| formula | space group | functional | atomic volume [A^3/atom] | experiment |
|---|---|---|---|---|
| cubic Cs2TiBr6 | #225 | r²SCAN+rVV10 | 33.2 | - |
| tetragonal Sc5Si2Sb | #140 | DFT-r2SCAN | 20.8 | - |
| rhombohedral ZnSiF6·6H2O | #148 | r²SCAN+rVV10 | 8.6 | - |
| trigonal YRhNpO6 | #163 | DFT-r2SCAN | 13.3 | - |
| orthorhombic TaNb2O7F | #65 | DFT-r2SCAN | 12.1 | - |
| orthorhombic La4FeIn | #71 | DFT-r2SCAN | 30.4 | - |
| tetragonal NiCuIn4 | #140 | DFT-r2SCAN | 19.3 | - |
| SrAg2F6 | Cmcm | DFT-r2SCAN | 16.0 | - |
| Rb4Pa3Si4O17 | C2/m | DFT-r2SCAN | 17.7 | - |
| MgCuSn | P63mc | DFT-r2SCAN | 19.4 | MgCuSn (F-43m): volume = 20.09 Å³/atom (diffraction) |
| orthorhombic SrCaBiSbO6 | #16 | DFT-r2SCAN | 14.4 | - |
| monoclinic C13H9FN2O4 | #4 | r²SCAN+rVV10 | 9.5 | - |
| monoclinic CaMgZn | #14 | DFT-r2SCAN | 24.8 | - |
| monoclinic Ag2Cr3TaS8 | #10 | DFT-r2SCAN | 19.2 | - |
| tetragonal BaIn6Bi2 | #123 | r²SCAN+rVV10 | 30.4 | - |
| Cr2RhWO8 | Cmmm | r²SCAN+U | 10.4 | - |
| monoclinic Tl2Ca(SeO3)2 | #12 | r²SCAN+rVV10 | 17.4 | - |
| BaHf(PO4)2 | C2/m | DFT-r2SCAN | 14.9 | - |
| MgCr2Pt9 | P4/mmm | DFT-r2SCAN | 14.9 | - |
| orthorhombic LaYCu2 | #38 | DFT-r2SCAN | 23.3 | - |
| monoclinic Zr4Ti2Zn3C3 | #15 | DFT-r2SCAN | 15.6 | - |
| rhombohedral W7Co6 | #166 | DFT-r2SCAN | 13.0 | - |
| triclinic C17H13ClCuN4O4 | #2 | r²SCAN+rVV10 | 10.0 | - |
| hexagonal YMgGa | #189 | DFT-r2SCAN | 22.5 | volume = 22.47 Å³/atom (293 K, diffraction) |
| hexagonal Hf9Re4Si | #194 | DFT-r2SCAN | 19.5 | - |
| monoclinic Sr2CuPtO6 | #14 | r²SCAN+U | 12.3 | - |
| monoclinic Cu2InSeS2 | #9 | DFT-r2SCAN | 20.8 | - |
| monoclinic GaTeF | #6 | r²SCAN+rVV10 | 22.8 | - |
| monoclinic NaBrO4·H2O | #15 | DFT-r2SCAN | 13.0 | - |
| orthorhombic Y6Zn5Ga | #65 | DFT-r2SCAN | 22.7 | - |
| monoclinic RbTl3Pa2Se6 | #12 | r²SCAN+rVV10 | 31.7 | - |
| RbTmCl4 | C2/c | r²SCAN+rVV10 | 30.8 | - |